HSE06 hybrid DFT run on VSbO5 (C2/c), Sn dopant on a Sb site (Sn_Sb), 1 in every 4 substituted finished: calculated largest energy gap near the Fermi level = 2.713 eV, calculated E_LUMO − E_HOMO = 0.274 eV, net spin magnetization integrated over the cell = 1 Bohr magnetons, largest local magnetic moment (spin contribution) = 0.388 Bohr magnetons
r²SCANh run on Li3H3N2 (Pm) finished: calculated largest energy gap near the Fermi level = 3.201 eV, calculated E_LUMO − E_HOMO = 3.201 eV
DSH run on NaP4N7 (C2/c), Sn dopant on a P site (Sn_P) (site 1 of 2), 1 in every 16 substituted (remark: doubtful) finished: calculated largest energy gap near the Fermi level = 3.600 eV
HSE06 hybrid DFT run on Cd7S2Se3Te2 (Cm), As dopant on a Te site (As_Te) (site 2 of 2), 1 in every 6 substituted (remark: doubtful: a missing or small moment may come from starting with too little spin, or none) finished: calculated largest energy gap near the Fermi level = 0.636 eV, calculated E_LUMO − E_HOMO = 0.000 eV, net spin magnetization integrated over the cell = 0.000 Bohr magnetons, largest local magnetic moment (spin contribution) = 0.000 Bohr magnetons
r2SCAN meta-GGA run on Cd5ZnS2Se4 (P31m) finished: calculated largest energy gap near the Fermi level = 1.345 eV, calculated E_LUMO − E_HOMO = 1.345 eV
DFT-LDA run on GeSi7 (P-4m2), neutral interstitial Ge (Ge_i), periodic cell with 64 atoms finished: calculated largest energy gap near the Fermi level = 0.512 eV, calculated E_LUMO − E_HOMO = 0.000 eV
DFT (PBEsol) run on Rb2KNbO4 (I-42m), Ca substituting for K, 1 in 4 finished: calculated largest energy gap near the Fermi level = 2.961 eV, calculated E_LUMO − E_HOMO = 0.000 eV
HSE06 hybrid DFT run on Cu6MnWSe8 (P-4m2) finished: calculated largest energy gap near the Fermi level = 0.233 eV, calculated E_LUMO − E_HOMO = 0.000 eV, largest local magnetic moment (spin contribution) = 3.906 Bohr magnetons
HSE06 hybrid DFT run on CoB2SnO6 (R-3), F dopant on an O site (F_O), 1 in every 18 substituted (remark: doubtful) finished: calculated largest energy gap near the Fermi level = 2.074 eV
HSE06 hybrid DFT run on RbScSe2O6 (P6_3mc), F dopant on an O site (F_O) (4-fold site), 1 in every 24 substituted finished: calculated largest energy gap near the Fermi level = 2.052 eV, calculated E_LUMO − E_HOMO = 2.052 eV, net spin magnetization integrated over the cell = 1 Bohr magnetons [experimental value: undoped RbScSe2O6 (P63mc): optical gap = 4.9 eV (298 K, UV-vis diffuse reflectance)]
HSE06+D3(BJ) run on HfPtS4 (P-3m1), neutral S vacancy (next to 3 Hf), 24-atom cell (remark: doubtful: a hybrid seldom loses a moment, so this one has probably kept a false state from its start) finished: calculated largest energy gap near the Fermi level = 1.219 eV, calculated E_LUMO − E_HOMO = 0.031 eV, net spin magnetization integrated over the cell = 0.000 Bohr magnetons, largest local magnetic moment (spin contribution) = 0.003 Bohr magnetons
HSE06 hybrid DFT run on InGa3Sb4 (Pm) finished: calculated largest energy gap near the Fermi level = 0.315 eV, calculated E_LUMO − E_HOMO = 0.315 eV [experimental value: Ga0.75In0.25Sb (alloy, F-43m): band gap = 0.5 eV (polycrystal, 300 K, electrical and optical)]
TASK run on CsAlTe2 (I4/mcm) finished: calculated largest energy gap near the Fermi level = 3.419 eV, calculated E_LUMO − E_HOMO = 3.419 eV
RS-DDH run on Na2GaI3 (C2/m), Te substituting for I (site 1 of 2), 1 in 15 finished: calculated largest energy gap near the Fermi level = 2.173 eV, calculated E_LUMO − E_HOMO = 1.294 eV, net spin magnetization integrated over the cell = 1 Bohr magnetons, largest local magnetic moment (spin contribution) = 0.246 Bohr magnetons
DSH run on niobium oxytribromide (NbOBr3) (P-42_1m) finished: calculated largest energy gap near the Fermi level = 3.863 eV, calculated E_LUMO − E_HOMO = 3.863 eV
HSE06 hybrid DFT run on MgC2 (P42/mnm), Nb substituting for Mg, 1 in 16 finished: calculated largest energy gap near the Fermi level = 1.874 eV, calculated E_LUMO − E_HOMO = 1.075 eV, net spin magnetization integrated over the cell = 1 Bohr magnetons